DFT results

P5TeY6 in C2/m, monoclinic | r²SCAN | 4d-projected local density of states at the Fermi level per eV per yttrium atom 0.27 | 3p-projected local density of states at the Fermi level per eV per phosphorus atom 0.050 | 5s-projected local density of states at the Fermi level per eV per tellurium atom 0.001 | 5p-projected local density of states at the Fermi level per eV per tellurium atom 0.049
MnPt2 in Cmcm | r²SCAN | magnetization M 0.00 μB per atom
H4O12S3Sr in P-1, triclinic | r2SCAN+rVV10 | elastic shear modulus 16.5 GPa | Young's modulus E 40.4 GPa | ν 0.22 | crystallographic density Dx 2.71 g/cc | bulk modulus 21.4 GPa | universal anisotropy 2.2
Al2Au2CuSc2Zn in P-4m2, tetragonal | r²SCAN | NN Au–Al separation 2.75 Å | NN Cu–Al separation 2.75 Å | NN Sc–Au separation 2.77 Å | NN Sc–Cu separation 2.77 Å | NN Sc–Zn separation 2.78 Å
B5CuO10Tb in Ibam, orthorhombic | r2SCAN+U | cell volume per atom 9.9 Å³ per atom [measured: B5CuO10Tb (Iba2): volume = 9.91 Å³/atom (diffraction)]
chromic phosphate in Pnma, orthorhombic | r2SCAN+U | effective electron mass in the b direction 8.7 m₀ | me* along c 8.9 m₀ | effective electron mass in the a direction 10 m₀
K6CoS4 in P63mc | r2SCAN+rVV10 shifted to the HSE06 gap | RI (long-wavelength limit) 1.85 | high-frequency dielectric constant ε∞ 3.43 | index of refraction at 589 nm 1.92 | birefringence in the long-wavelength limit 0.012 | Δn(589 nm) 0.020 | νd 14
Ag4In3 in I4/mmm, tetragonal | r²SCAN | DOS(EF) 0.29 per eV per atom
Br2INa3 in Immm, orthorhombic | r2SCAN+rVV10 shifted to the HSE06 gap | RI (long-wavelength limit) 1.75 | high-frequency dielectric constant ε∞ 3.07 | index of refraction at 589 nm 1.79 | birefringence in the long-wavelength limit 0.001 | Δn(589 nm) 0.002 | νd 31
Ba3CaPt in Pm-3m, cubic | r²SCAN | NN Ba–Pt separation 3.14 Å | NN Ba–Ca separation 4.44 Å
CaO10S6Sb10 in C2/c, monoclinic | r2SCAN + SOC | valence-band spin splitting 0.00 meV | valence-band spin-splitting coefficient α 0.00 eV Å | conduction-electron spin splitting 0.00 meV | spin-splitting coefficient α for conduction electrons 0.00 eV Å
BaK2O4Rh in I-4m2, tetragonal | r²SCAN | average electron effective mass 5.40 m₀